## TaNbRu₂ (P4/mmm, no. 123)
DFT (PBEsol) results
V/N: 15.6 A^3/atom

## Zr₃NbN₄ (P4/mmm, no. 123)
DFT (r2SCAN) results
ρ_calc: 7.475 g/cc
mean nearest-neighbor separation: 2.245 Å
lattice parameter a: 3.211 Å
lattice parameter c: 9.105 Å
⟨d⟩ from the Zr site to its 6 NNs: 2.273 Å

## Cu₂IBr (P4̄m2, no. 115)
PET-OMAD-S (machine-learned potential) results
G_Hill: 14.29 GPa
polycrystalline Young's modulus (Hill): 39.23 GPa
highest Γ-point phonon frequency of the simulation cell: 163.6 cm^-1
mixing enthalpy with respect to F4̄3m CuBr and F4̄3m CuI: 7.730 meV per atom
VRH Poisson's ratio: 0.372
polycrystalline longitudinal sound velocity: 3.494 km s⁻¹

## NbTa₂CN₂ (P6̄m2, no. 187), on the lattice of NbW2CN2
DFT (PBE) results
density of electronic states g(E) within roughly 0.2 eV on either side of the Fermi level: 0.377 states/eV per atom

## θ-Al2Cu (I4/mcm)
DFT (LDA) results
density of electronic states g(E) within roughly 0.2 eV on either side of the Fermi level: 0.330 states/eV per atom

## cubic Rb₂Se, +2.4% biaxial strain in the (001) plane, other dimensions held
DFT (PBE) results
m_e*: 0.32 m0

## KYS₂ (R3̄m, no. 166)
PET-OMAD-S (machine-learned potential) results
C44: 27.22 GPa
VRH Poisson's ratio: 0.231
polycrystalline longitudinal sound velocity: 5.092 km s⁻¹
speed of sound (shear waves, polycrystal): 3.012 km s⁻¹
Debye temperature Θ_D from the average sound velocity: 339.7 K

## zinc-blende BP, at 20 GPa
SevenNet-l3i5+D3(BJ) (machine-learned potential) results
V/N: 10.3 A^3/atom
observed: BP (F-43m) at ambient pressure: volume = 11.68 Å³/atom (diffraction)

## GaSb-I, -3.6% biaxial strain in the (001) plane
PBEsol on HSE06 bands with spin–orbit coupling results
μ_n (directional avg., T = 300 K): 1308 cm²/Vs
mean mobility of electrons parallel to the strained plane at T = 300 K: 1256 cm²/Vs
μ_e at 300 K (⊥ strained plane): 1413 cm²/Vs
isotropically averaged hole mobility (T = 300 K): 5769 cm²/Vs
average μ_h in the strain plane at 300 K: 7115 cm²/Vs
hole mobility μ_h normal to the plane of strain at 300 K: 3077 cm²/Vs
observed: GaSb (zincblende, F-43m): hole mobility = 880 cm²/(V s) (300 K, acceptor density about 1e17 cm-3); unstrained GaSb (ZnS type, F-43m): electron mobility = 4000 cm²/(V s)

## delafossite CuAlO2 (R-3m)
PET-OMAD-S (machine-learned potential) results
G_Hill: 76.54 GPa
polycrystalline Young's modulus (Hill): 201.1 GPa
highest Γ-point phonon frequency of the simulation cell: 746.8 cm^-1
VRH Poisson's ratio: 0.314
polycrystalline longitudinal sound velocity: 7.414 km s⁻¹
speed of sound (shear waves, polycrystal): 3.864 km s⁻¹

## B2 ScCd
PET-OMAD-S (machine-learned potential) results
remark: without LO-TO splitting
highest-frequency Γ mode without LO–TO splitting: 175 cm^-1

## InAlP₂ (P4̄m2, no. 115), +0.8% biaxial strain in the (100) plane
DFT (PBEsol) results
m_e*: 0.34 m0